First-principles data

PBEsol predicts that cubic ZnO (space group F4̄3m, No. 216) (ε_biax = -2% in the (001) plane) has a νH of 0.388, an aggregate compressional wave velocity VP of 5.901 km/s, a transverse acoustic velocity vT in polycrystalline form of 2.525 km/s and an elastic-constant Debye temperature TD of 374.6 K. As measured, unstrained ZnO (P63mc) has a transverse speed of sound of 2.72 km/s and a Debye temperature of 416 K. As measured, unstrained ZnO (wurtzite, P63mc) has a Poisson's ratio of 0.353 (single crystal, 298 K, Hill average from single-crystal constants, ultrasonic pulse). As measured, unstrained ZnO (zincite, P63mc) has a longitudinal speed of sound of 6.4 km/s.
LDA predicts that cubic LiF (space group Fm3̄m, No. 225) has a νH of 0.211, an aggregate compressional wave velocity VP of 7.689 km/s, a transverse acoustic velocity vT in polycrystalline form of 4.653 km/s and an elastic-constant Debye temperature TD of 783.0 K. When LiF (Fm-3m) is measured, the Poisson's ratio is 0.215 (298 K, adiabatic, Hill average of single-crystal elastic constants, ultrasonic), the longitudinal speed of sound is 7.144 km/s (rock salt, 295 K, adiabatic, Hill average from single-crystal constants, ultrasonic pulse), the transverse speed of sound is 4.31 km/s and the Debye temperature is 736 K (calorimetric).
PBEsol gives cubic BN (space group F4̄3m, No. 216) (ε_biax = +2% in the (111) plane) a νH of 0.103, an aggregate compressional wave velocity VP of 15.55 km/s, a transverse acoustic velocity vT in polycrystalline form of 10.34 km/s and an elastic-constant Debye temperature TD of 1844 K. In experiments on unstrained BN (cubic, F-43m), the Poisson's ratio is 0.15. In experiments on unstrained BN (zinc blende, F-43m), the longitudinal speed of sound is 16000 m/s (orientational average, inelastic X-ray scattering) and the transverse speed of sound is 11200 m/s (orientational average, inelastic X-ray scattering). In experiments on unstrained BN (zincblende, F-43m), the Debye temperature is 1700 K.
PBEsol gives Ge-I (pressurized to 4 GPa) a νH of 0.251, an aggregate compressional wave velocity VP of 5.291 km/s, a transverse acoustic velocity vT in polycrystalline form of 3.053 km/s and an elastic-constant Debye temperature TD of 362.1 K. In experiments on Ge (Fd-3m) at ambient pressure, the longitudinal speed of sound is 5.5 km/s (single crystal) and the transverse speed of sound is 3.18 km/s (298 K, quasi-isotropic). In experiments on Ge (diamond structure, Fd-3m) at ambient pressure, the Debye temperature is 370 K (approximate value). In experiments on Ge (diamond, Fd-3m) at ambient pressure, the Poisson's ratio is 0.26 (300 K).
PBEsol predicts that cubic InN (space group F4̄3m, No. 216) has a νH of 0.327, an aggregate compressional wave velocity VP of 5.457 km/s, a transverse acoustic velocity vT in polycrystalline form of 2.765 km/s and an elastic-constant Debye temperature TD of 370.0 K. Measurements on InN (P63mc) find a Debye temperature of 660 K (298 K).
PBEsol predicts that vacancy-ordered double perovskite Rb2PtCl6 (space group Fm-3m) has a νH of 0.260, an aggregate compressional wave velocity VP of 2.493 km/s, a transverse acoustic velocity vT in polycrystalline form of 1.421 km/s and an elastic-constant Debye temperature TD of 157.0 K.
LDA gives cubic CuLi₂Sb (space group F4̄3m, No. 216) a νH of 0.230, an aggregate compressional wave velocity VP of 4.752 km/s, a transverse acoustic velocity vT in polycrystalline form of 2.816 km/s and an elastic-constant Debye temperature TD of 377.5 K.
PBEsol predicts that AlBN2 (space group P-4m2) (+4.5% shear strain between [001] and [100]) has a νH of 0.223, an aggregate compressional wave velocity VP of 12.21 km/s, a transverse acoustic velocity vT in polycrystalline form of 7.289 km/s and an elastic-constant Debye temperature TD of 1200 K.
PBEsol predicts that antiperovskite Sc3InB (space group Pm-3m) has a νH of 0.219, an aggregate compressional wave velocity VP of 6.048 km/s, a transverse acoustic velocity vT in polycrystalline form of 3.628 km/s and an elastic-constant Debye temperature TD of 440.6 K.
PBEsol predicts that cubic diamond (C) (pressurized to 9 GPa) has a νH of 0.091, an aggregate compressional wave velocity VP of 18.28 km/s, a transverse acoustic velocity vT in polycrystalline form of 12.27 km/s and an elastic-constant Debye temperature TD of 2258 K. As measured, C (cubic, Fd-3m) at ambient pressure has a longitudinal speed of sound of 18.2 km/s. As measured, C (diamond, Fd-3m) at ambient pressure has a Poisson's ratio of 0.0691 (single crystal, average over directions), a transverse speed of sound of 12.3 km/s (derived from measured elastic constants) and a Debye temperature of 2200 K (single crystal, calorimetric).
PBE predicts that B2 CuPd has a νH of 0.367.
PBE predicts that LiH (space group Fm-3m) has a νH of 0.078, an aggregate compressional wave velocity VP of 10.65 km/s, a transverse acoustic velocity vT in polycrystalline form of 7.202 km/s and an elastic-constant Debye temperature TD of 1167 K. As measured, it has a Poisson's ratio of 0.08 (polycrystal, 298 K, 7Li isotope, ultrasound), a longitudinal speed of sound of 10.05 km/s (polycrystal, 298 K, 7Li isotope, ultrasound), a transverse speed of sound of 6.75 km/s (polycrystal, 298 K, 7Li isotope, ultrasound) and a Debye temperature of 953 K (0 to 300 K, calorimetric, 7Li isotope, average over 0-300 K).
PBEsol predicts that rock-salt RbF (space group Fm3̄m, No. 225) (pressurized to 2 GPa) has a νH of 0.321, an aggregate compressional wave velocity VP of 3.796 km/s, a transverse acoustic velocity vT in polycrystalline form of 1.949 km/s and an elastic-constant Debye temperature TD of 236.5 K. In the lab, RbF (Fm-3m) at ambient pressure shows a Debye temperature of 224 K (from elastic constants). In the lab, RbF (rock salt, Fm-3m) at ambient pressure shows a Poisson's ratio of 0.299 (295 K, Hill average of single-crystal constants, ultrasonic pulse), a longitudinal speed of sound of 3.416 km/s (295 K, Hill average of single-crystal constants, ultrasonic pulse) and a transverse speed of sound of 1.828 km/s (295 K, Hill average of single-crystal constants, ultrasonic pulse).
PBEsol predicts that tetragonal ZnMgO₂ (space group P4̄m2, No. 115) (ε_biax = +2% in the (100) plane) has a νH of 0.338, an aggregate compressional wave velocity VP of 6.527 km/s, a transverse acoustic velocity vT in polycrystalline form of 3.229 km/s and an elastic-constant Debye temperature TD of 470.2 K.
PBEsol gives cubic V₂W (space group Fd3̄m, No. 227) a νH of 0.323, an aggregate compressional wave velocity VP of 5.807 km/s, a transverse acoustic velocity vT in polycrystalline form of 2.967 km/s and an elastic-constant Debye temperature TD of 412.6 K.
PBEsol predicts that RbBr (space group Fm-3m) (on the lattice of RbI) has a νH of 0.139, an aggregate compressional wave velocity VP of 1.877 km/s, a transverse acoustic velocity vT in polycrystalline form of 1.215 km/s and an elastic-constant Debye temperature TD of 108.9 K. Experiment gives unstrained RbBr (B1, Fm-3m) a longitudinal speed of sound of 2.58 km/s (polycrystal). Experiment gives unstrained RbBr (NaCl structure, Fm-3m) a Poisson's ratio of 0.298 (polycrystal, 298 K, Voigt-Reuss-Hill average of single-crystal constants, from single-crystal elastic constants), a transverse speed of sound of 1.382 km/s (polycrystal, derived from elastic constants and density, VRH average) and a Debye temperature of 135 K (298 K, from Debye-Waller factors, X-ray/neutron diffraction or Mossbauer).
PBEsol gives monoclinic Mo₃Ti (space group P2/m, No. 10) a νH of 0.331, an aggregate compressional wave velocity VP of 6.234 km/s, a transverse acoustic velocity vT in polycrystalline form of 3.133 km/s and an elastic-constant Debye temperature TD of 421.8 K.
PBEsol predicts that cubic ZnSe (pressurized to 3 GPa) has a νH of 0.340, an aggregate compressional wave velocity VP of 4.573 km/s, a transverse acoustic velocity vT in polycrystalline form of 2.254 km/s and an elastic-constant Debye temperature TD of 271.4 K. In experiments on ZnSe (F-43m) at ambient pressure, the longitudinal speed of sound is 4.58 km/s, the transverse speed of sound is 2.46 km/s and the Debye temperature is 276 K (calorimetric, T→0 limit from published cryogenic heat capacities). In experiments on ZnSe (sphalerite, F-43m) at ambient pressure, the Poisson's ratio is 0.28 (CVD material).
PBEsol predicts that gray tin (Sn) (pressurized to 4 GPa) has a νH of 0.337, an aggregate compressional wave velocity VP of 3.843 km/s, a transverse acoustic velocity vT in polycrystalline form of 1.905 km/s and an elastic-constant Debye temperature TD of 199.8 K. When Sn (I41/amd) at ambient pressure is measured, the Poisson's ratio is 0.33 (293 K, annealed) and the transverse speed of sound is 1670 m/s (298 K, rolled). When Sn (gray, Fd-3m) at ambient pressure is measured, the Debye temperature is 210 K. When Sn (phase not stated) at ambient pressure is measured, the longitudinal speed of sound is 3.32 km/s (bulk (plate) velocity).
PBEsol predicts that zinc-blende GaAs (space group F-43m) (-1.5% biaxial strain in the (111) plane) has a νH of 0.262, an aggregate compressional wave velocity VP of 5.013 km/s, a transverse acoustic velocity vT in polycrystalline form of 2.845 km/s and an elastic-constant Debye temperature TD of 335.2 K. Measurements on unstrained GaAs (F-43m) find a Poisson's ratio of 0.244 (isotropic average of measured elastic constants), a longitudinal speed of sound of 5.24 km/s and a transverse speed of sound of 3.35 km/s (300 K). Measurements on unstrained GaAs (zincblende, F-43m) find a Debye temperature of 344 K (300 K).
LDA predicts that alpha-MgLiN (space group F4̄3m, No. 216) has a νH of 0.178, an aggregate compressional wave velocity VP of 9.658 km/s, a transverse acoustic velocity vT in polycrystalline form of 6.043 km/s and an elastic-constant Debye temperature TD of 924.1 K.
PBEsol predicts that MgO (space group Fm-3m) (-1.2% biaxial strain in the (111) plane) has a νH of 0.192, an aggregate compressional wave velocity VP of 9.762 km/s, a transverse acoustic velocity vT in polycrystalline form of 6.026 km/s and an elastic-constant Debye temperature TD of 945.0 K. Experiment gives unstrained MgO (Fm-3m) a Poisson's ratio of 0.18 (298 K), a longitudinal speed of sound of 9.71 km/s (298 K) and a Debye temperature of 945 K (300 K, from elastic constants). Experiment gives unstrained MgO (rock salt, Fm-3m) a transverse speed of sound of 6.04 km/s (293 K, Hill average of single-crystal constants, resonance).
PBEsol gives cubic InP (space group F4̄3m, No. 216) (under uniaxial strain of +1.5% in the [001] direction) a νH of 0.289, an aggregate compressional wave velocity VP of 4.779 km/s, a transverse acoustic velocity vT in polycrystalline form of 2.602 km/s and an elastic-constant Debye temperature TD of 293.8 K. When unstrained InP (F-43m) is measured, the Poisson's ratio is 0.292 (isotropic average of measured elastic constants), the longitudinal speed of sound is 5.13 km/s, the transverse speed of sound is 3.1 km/s and the Debye temperature is 422 K (300 K, calorimetric).
PET-OMAD-S (machine-learned potential) predicts that antifluorite Li₂Se has a νH of 0.214, an aggregate compressional wave velocity VP of 4.730 km/s, a transverse acoustic velocity vT in polycrystalline form of 2.853 km/s and an elastic-constant Debye temperature TD of 361.5 K.